Computed values

Formula & Symmetry & System & Theory & Volume [Å³ per atom] & measured \\
\hline
Co2NiPtGe2Si2 & Pmm2 & - & DFT-PBEsol & 12.6 & - \\
4H-SiC & P63mc & +0.8% biaxial strain in the (11-20) plane & PET-OMAD-S (machine-learned potential) & 10.5 & unstrained SiC (27-layer polytype, R3m): volume 10.34 Å³/atom (diffraction) \\